With r²SCAN+U, we obtain for SrV2(PO4)2·2H2O [C2/m] a volume of 9.9 A^3/atom. Calculations on O4PSn [P21/c] with r²SCAN yield a volume of 13.4 A^3/atom. Calculations on Rh5ScSi2Y2 [P4/mbm] with r²SCAN yield a volume of 16.7 A^3/atom. With r²SCAN, we obtain for ordered Hf0.1875Zr0.8125 [Amm2] a volume of 23.3 A^3/atom. As measured, AgBaSb (P63/mmc) has a volume of 30.99 Å³/atom (diffraction). With r²SCAN+rVV10, we obtain for AgBaSb [I41md] a volume of 31.5 A^3/atom. Calculations on F10NbP [P-1] with r²SCAN+rVV10 yield a volume of 13.1 A^3/atom. With r²SCAN+rVV10, we obtain for La6P4Sn [Cmcm] a volume of 30.1 A^3/atom. In experiments on AsBiNiO5 (P-1), the volume is 12.98 Å³/atom (diffraction). With r²SCAN+U, we obtain for AsBiNiO5 [P-1] a volume of 13.1 A^3/atom. With r²SCAN+rVV10, we obtain for CoN2F2 [P-3m1] a volume of 13.6 A^3/atom. With r²SCAN, we obtain for BaCaO6SrW [P222] a volume of 14.4 A^3/atom. Calculations on Sr2Mg12Al7 [P-3] with r²SCAN yield a volume of 22.5 A^3/atom. With r²SCAN, we obtain for CoRu3Si4Sr2 [P-4m2] a volume of 17.9 A^3/atom.